crystal	space group	system	functional	result	lab value
NaInCl3	R3	-	r²SCAN+rVV10	average volume per atom 26.6 Å^3/atom	-
TiTaB4	P6/mmm	-	DFT-r2SCAN	E_f -0.93 eV per atom	-
chalcopyrite ZnGeP2	I-42d	-	strained cells' levels (r²SCAN, without spin-orbit coupling)	electron deformation potential 2.4 eV	-
NaGe2N3	Cmc21	-	DFT-HSE06	BTE-calculated κ_latt in the direction of easiest heat flow at 300 K (DFT-HSE06) 34.15 W m⁻¹ K⁻¹	-
L21 Ru2FeSi	-	transition: Curie	r²SCAN linear response	mean-field Curie temperature from linear-response theory 785 K; Curie-Weiss temperature from linear response 785 K; magnon bandwidth from linear-response theory 127 meV; spin stiffness D from linear-response theory 340 meV Å²	-
La7PBr12	R-3	-	r²SCAN+rVV10	B_0 21 GPa	-
Ca2La2MgTi3O12(100) surface	P1	-	DFT-r2SCAN	E_surf 1.27 J/m2	-
ScHfN	P3m1	(10-13) surface	DFT-r2SCAN	E_surf 1.76 J/m2	-
orthorhombic Gd2TiO5	-	-	r²SCAN+U	G 67 GPa; modulus of elasticity in tension 173 GPa	-
Fe5AlSi4(110) surface	P4/mmm	without spin polarization	DFT-r2SCAN	workfunction 4.89 eV	-
Lu2Ru	I4/mcm	-	r²SCAN, with independent particles	extinction coefficient κ of the film at a wavelength of 193 nm 1.61; film refractive index at 193 nm 1.36; film thickness required to reach an optical density of 3 at 193 nm 68 nm	-
Mn4FeGe	Cmmm	-	DFT-r2SCAN	mean imaginary relative permittivity ε″ due to interband transitions in the 800–2500 nm range 36.0; volume-normalized absorption cross-section of a small spherical particle in water, averaged over λ = 700–1350 nm 3.4 μm² per μm³; volume-normalized absorption cross-section of a small spherical particle in water, averaged over λ = 400–700 nm 14.3 μm² per μm³	-
Zr3ON	C2/m	spin-orbit: if heavy	phonons alone in r²SCAN, at 300 K	resistivity due to phonon scattering at 300 K, calculated with the r2SCAN functional and any correction for spin-orbit interaction 63.90 uOhm cm; electronic mean free path ℓ at T = 300 K from r²SCAN, with any spin–orbit coupling correction included 3.1 nm	-
BaPbCl2F2	P4mm	-	DFT-r2SCAN	r2SCAN high-frequency relative permittivity 3.53	-
Fe13Si2	P-1	-	DFT-r2SCAN	average volume per atom 11.5 Å^3/atom	-
smithsonite (ZnCO3)	-	-	r²SCAN+rVV10	G 61 GPa; modulus of elasticity in tension 160 GPa	-
ordered AgIn0.5Ga0.5Te2	I-4	-	DFT-HSE06	computed band gap E_g 1.13 eV	AgIn0.5Ga0.5Te2 (alloy, I-42d): band gap 1.12 eV (film, 295 K, optical absorption edge)
layered perovskite Sr2TiO4	-	-	vdW-DF3-opt2	net spin moment 0.00 μ_B/atom	-
ordered Ga0.2Al0.8Sb	Imm2	-	DFT-HSE06	computed band gap E_g 1.61 eV	Ga0.2Al0.8Sb (alloy, F-43m): band gap 1.49 eV (300 K, cast ingot, p-type 8.6e17 to 2.8e18 cm-3, optical)
Y3Pt2Ga9	Immm	-	DFT-r2SCAN	E_f -0.76 eV per atom	-
Sr2Al2O5	Pbca	-	DFT-r2SCAN	crystal density 4.18 g/cc; formation energy with respect to competing phases 18 meV/atom; energy of cohesion 6.02 eV per atom	-
Fe4O5	Cmcm	-	r²SCAN+U, with HSE06's ε∞	ε_s 23.2	-
α-LaB3O6	-	-	DFT-r2SCAN	lattice thermal conductivity along the most conductive direction at 300 K (BTE, r2SCAN) 10.23 W m⁻¹ K⁻¹	-
NbMo4(11-26) surface	R-3m	-	DFT-r2SCAN	E_surf 3.31 J/m2	-
ScCoGe	Pnma	-	DFT-r2SCAN	crystal density 6.34 g/cc; formation energy with respect to competing phases -50 meV/atom; energy of cohesion 4.90 eV per atom; electronic DOS g(E_F) 0.29 per eV per atom	-
Y3In5	Cmcm	-	r²SCAN with the coupling to phonons	linear specific heat coefficient γ_el (r2SCAN, incl. any SOC correction) 11.73 mJ/(mol K²)	-
Pd6Cd2B	Fm-3m	-	DFT-r2SCAN	B_0 157 GPa	-
ordered Hg0.5Zn0.5BeSe2	I-42m	-	Boltzmann equation in r²SCAN+rVV10	relative coherence contribution to the lattice thermal conductivity at 300 K (BTE, r2SCAN) 2.05 %; ratio of maximum to minimum directional lattice thermal conductivity at 300 K from the Boltzmann transport equation with the r2SCAN functional 1.88; lattice contribution to the thermal conductivity along the least conducting axis at 300 K, calculated by solving the BTE with the r²SCAN functional 2.93 W m⁻¹ K⁻¹; r2SCAN BTE mode-averaged phonon linewidth normalized by frequency at 300 K 1.37 %; isotropic average of the lattice thermal conductivity tensor at 300 K (Boltzmann transport, r2SCAN meta-GGA) 4.65 W m⁻¹ K⁻¹; average lattice thermal conductivity at 300 K for a grain size of 50 nm (r2SCAN+rVV10) 2.3 W m⁻¹ K⁻¹	-
cubic HgTe	F-43m	-	DFT-PBEsol	E_f -0.14 eV per atom	formation enthalpy -7.6 kcal/mol (298 K)
Sc4Ga4O11	P1	-	DFT-HSE06	computed band gap E_g 2.71 eV	-
Pd5Te(111) surface	C2/m	-	r²SCAN+rVV10	E_surf 1.52 J/m2	-
ordered Mg0.2Zn0.8Te	I-4	gap: own, wavelength: 1550, thickness: 500	r²SCAN with independent particles and HSEsol's gap, at long wavelengths	static refractive index in the independent-particle approximation 2.649; independent-particle birefringence Δn in the long-wavelength limit 0.001	-